Formula; Symmetry; Theory; net spin moment [μB/atom]; lab value
orthorhombic LaGd3O4Br4; Amm2; r2SCAN+rVV10; 0.0; -
orthorhombic LiAc4PtO8; Cmmm; r2SCAN; 0.0; -
trigonal TlU(PO4)2; P-3m1; r2SCAN+U; 0.1; -
tetragonal Ni15Zn4Ge; P4/mmm; r2SCAN; 0.3; -
tetragonal TaNi14Sn; P4/mmm; r2SCAN; 0.0; -
HfNb3Ru4; Pmmm; r2SCAN; 0.2; -
monoclinic Ba2AcNpO6; P21/c; r2SCAN; 0.0; -
tetragonal Fr3CoBr5; I4/mcm; r2SCAN+U+rVV10; 0.3; -
Rb2MnSe2S; P-1; r2SCAN+rVV10; 0.0; -
Mg5Ni6Sn; Cmmm; r2SCAN; 0.1; -
tetragonal SrEuH2I2; P4mm; r2SCAN+rVV10; 1.2; -
MgMnI4; C2/m; r2SCAN+U+rVV10; 0.0; -
orthorhombic Mn2(SO3)(OH)2; Pnma; r2SCAN+U; 0.0; -
monoclinic MnIr5; P2/m; r2SCAN; 0.0; -
monoclinic FeNi2; C2/m; r2SCAN; 1.4; FeNi2 (alloy, Fm-3m): saturation moment per atom 1.444 μB (2 K, SQUID)
tetragonal La6YMg; P4/mmm; r2SCAN; 0.0; -
orthorhombic NbCrB; Pnma; r2SCAN; 0.0; -
CsTiP2O7; P21/c; r2SCAN+U; 0.1; -
MnUCl6; P-31c; r2SCAN+U+rVV10; 0.9; -
CaNiRu; Imma; r2SCAN; 0.3; -
rhombohedral W2Mn3Fe; R-3m; r2SCAN; 0.0; -
monoclinic Ag5TeO6; C2/m; r2SCAN; 0.0; -
monoclinic Na2BiPuS4; P2/m; r2SCAN; 0.0; -
monoclinic K2NbBr2Cl4; C2/m; r2SCAN+rVV10; 0.1; -